DFT results

ordered SrNiSi2.5Ge0.5 (No. 38), pressure: 6 GPa
functional: PBEsol
remark: without LO-TO splitting
top zone-centre optical mode: 393 1/cm

Co3TlAl2 (No. 123), with the lattice vectors of Co3GeAl2
functional: r²SCAN
remark: without LO-TO splitting
top zone-centre optical mode: 470 1/cm

HgSnN2 (No. 122), with the lattice vectors of CdSnN2
functional: PBEsol
remark: without LO-TO splitting
top zone-centre optical mode: 678 1/cm

K2LaYO4 (P2/m), +3.38% shear strain between [010] and [001]
functional: r2SCAN+D3(BJ)
remark: without LO-TO splitting
top zone-centre optical mode: 493 1/cm

Ti5Co (No. 65)
functional: PBEsol
remark: without LO-TO splitting
top zone-centre optical mode: 279 1/cm

VCr2 (No. 12)
functional: r²SCAN
remark: without LO-TO splitting
top zone-centre optical mode: 340 1/cm

alpha-arsenic tritelluride (No. 12), -1.5% uniaxial strain parallel to [001]
functional: r2SCAN+D3(BJ)
remark: without LO-TO splitting
top zone-centre optical mode: 203 1/cm
lab value: unstrained As2Te3 (alpha, monoclinic, C2/m): highest zone-centre phonon = 200 cm⁻¹ (powder, 300 K, Raman spectroscopy)

NaLaTi2O6 (C2/m)
functional: SevenNet-0 (machine-learned potential)
remark: without LO-TO splitting
top zone-centre optical mode: 825 1/cm

CsH2I (Pmmn), +0.8% biaxial strain in the (001) plane
functional: r²SCAN
remark: without LO-TO splitting
top zone-centre optical mode: 4344 1/cm

ZrTiAs (No. 139), pressure: 10 GPa
functional: HSE06
remark: without LO-TO splitting
top zone-centre optical mode: 399 1/cm

TlBiSe2 (R3m)
functional: optB88-vdW
remark: without LO-TO splitting
top zone-centre optical mode: 146 1/cm

BaMgPH (P63mc), -1% biaxial strain in the (0001) plane
functional: PET-OMAD-S+D3(BJ) (machine-learned potential)
remark: without LO-TO splitting
top zone-centre optical mode: 1157 1/cm